First-principles data

We ran HSE06 on Mg8Hg3MoS12 in P1 and found that its calculated direct gap Eg^dir is 1.23 eV.

When a Sr3Ti3O8(001) slab in P4/mmm, #123 is calculated with r2SCAN, the r2SCAN molecular adsorption energy of H2 is -0.22 eV.

We ran B3LYP on MnIn8Si7O28 in Cm, #8 and found that its density ρ is 4.93 g/cm^3 and its formation energy with respect to competing phases is 28 meV atom⁻¹.

We ran HSE06 on In2Se2S in I41md, #109 and found that its calculated direct gap Eg^dir is 2.35 eV.

We ran r²SCAN+rVV10 on LiAgO in I4/mmm, #139 and found that its cell volume per atom is 13.0 A^3/atom.

We ran r²SCAN+rVV10 on a TiNF(001) slab in Pmmn, #59 and found that its surface energy σ is 0.21 J/m^2.

When a Ta3Os2(130) slab in Cmm2, #35 is calculated with r2SCAN, the surface energy σ is 3.11 J/m^2.

When brownmillerite (Ca2FeAlO5) is calculated with r2SCAN, the total magnetic moment per atom is 0.00 μ_B/atom.

We ran RPBE on a SrPdBi2(101) slab in P4/nmm, #129 (remark: on (101), next to Pd and Sr) and found that its RPBE energy of H2 fragments coadsorbed on neighboring sites is 0.42 eV.

When a Zr3ZnGa3(113) slab in Cmcm, #63 is calculated with r2SCAN, the work function Φ is 4.35 eV.

We ran r²SCAN+rVV10 on GaAlO3 in R32, #155 and found that its K0 is 250 GPa.

When wurtzite InP in P63mc is calculated with HSE06, the calculated direct gap Eg^dir is 1.42 eV and the calculated energy gap including spin-orbit interaction is 1.39 eV. As measured, InP (P63mc) has a band gap of 1.42 eV (nanostructure, 300 K, photoluminescence).